Computed values

Crystal & Space group & System & Functional & Remark & Highest Γ-point phonon frequency [cm-1] & observed \\
\hline
Ga$_{3}$SbN$_{2}$ & Cmc2$_{1}$ & - & PBEsol & without LO-TO splitting & 578 & - \\
NbMoGe$_{2}$ & Imm2 & - & PET-OMat-S (machine-learned potential) & without LO-TO splitting & 277 & - \\
ordered Ga$_{0.25}$Al$_{0.75}$As$_{0.75}$Sb$_{0.25}$ & P3m1 & - & GFN1-xTB (tight binding) & without LO-TO splitting & 394 & - \\
Hg4SeTe3 & I-42m & on the lattice of Cd4SeTe3 & PET-OMAD-S (machine-learned potential) & without LO-TO splitting & 161 & - \\
wurtzite zinc telluride & P6$_{3}$mc & +1% biaxial strain in the (11-20) plane & PBEsol & without LO-TO splitting & 180 & unstrained ZnTe (zinc blende, F-43m): highest zone-centre phonon 177 cm⁻¹ (single crystal, 300 K, off-resonance Raman) \\
monoclinic HfTiRuPtSb₂ & Cc & uniaxially strained by +2.4% along [010], zero transverse strain & PBEsol & without LO-TO splitting & 244 & - \\
ordered K$_{0.5}$Rb$_{1.5}$PdH$_{2}$ & Amm2 & -2.4% uniaxial strain along [010] & HSE06 & without LO-TO splitting & 1637 & - \\
CdGa$_{4}$Bi$_{4}$Se & R3m & - & MACE-MPA-0 (machine-learned potential) & without LO-TO splitting & 187 & - \\
Cu$_{2}$Co$_{2}$PtNi & P4/mmm & - & SevenNet-l3i5 (machine-learned potential) & without LO-TO splitting & 305 & - \\
Ti$_{2}$Sn & P6$_{3}$/mmc & - & r2SCAN & without LO-TO splitting & 285 & - \\
SnSi$_{5}$ & P3m1 & - & GFN1-xTB (tight binding) & without LO-TO splitting & 466 & - \\
Hf2N2S & I4/mmm & - & r2SCAN & without LO-TO splitting & 664 & - \\
Ta$_{3}$Cu$_{2}$ & I4/mmm & - & HSE06 & without LO-TO splitting & 199 & - \\
Sc5AlN6 & Pmmm & - & SevenNet-0 (machine-learned potential) & without LO-TO splitting & 691 & - \\
GdPt$_{5}$Al$_{2}$ & I4/mmm & - & HSEsol & without LO-TO splitting & 360 & - \\
Li$_{2}$BiSbS$_{4}$ & P2/m & - & r2SCAN+D3(BJ) & without LO-TO splitting & 285 & - \\
Hg3Zn3SeTe5 & P3m1 & - & r2SCAN & without LO-TO splitting & 189 & - \\
ScSb2Se2S2Br & C2/m & +2% uniaxial strain along [010] & LDA & without LO-TO splitting & 286 & - \\
ordered AgGaSe$_{0.5}$S$_{0.5}$Te & C2 & -0.5% biaxial strain in the (001) plane & MACE-MPA-0 (machine-learned potential) & without LO-TO splitting & 283 & - \\
Ta$_{5}$Nb & Cmmm & - & r2SCAN & without LO-TO splitting & 192 & - \\
HfCoZn & Cmcm & +0.75% uniaxial strain along [100] & PBEsol & without LO-TO splitting & 266 & - \\
Ru$_{3}$PtAl$_{4}$ & Pmmm & - & HSE06 & without LO-TO splitting & 359 & - \\
tetragonal BeAg₂SnTe₄ & I4̄2m, no. 121 & sheared by +0.75% between the [100] and [001] axes & PBEsol & without LO-TO splitting & 462 & - \\
NaAgO2 & C2/m & - & PBEsol & without LO-TO splitting & 579 & - \\
Ti$_{4}$ZrN$_{4}$ & I4/m & -1.5% biaxial strain in the (001) plane & PBEsol & without LO-TO splitting & 622 & - \\
Rb$_{3}$LaCl$_{6}$ & R-3 & - & HSE06 & without LO-TO splitting & 246 & - \\
ordered Cs$_{0.8}$K$_{0.2}$H & R-3m & - & LDA & without LO-TO splitting & 689 & - \\
BaCuBiSe3 & P21/m & - & r2SCAN & without LO-TO splitting & 181 & - \\
Au6BSn2 & Fm-3m & - & GAM & without LO-TO splitting & 434 & - \\
SrTi$_{2}$Ir$_{3}$ & P4/mmm & - & HSE06 & without LO-TO splitting & 356 & - \\
cubic BaFeO3 & Pm-3m & +1.2% biaxial strain in the (111) plane & HISS & without LO-TO splitting & 454 & - \\
AuInSn$_{2}$ & P4mm & - & PBEsol & without LO-TO splitting & 118 & - \\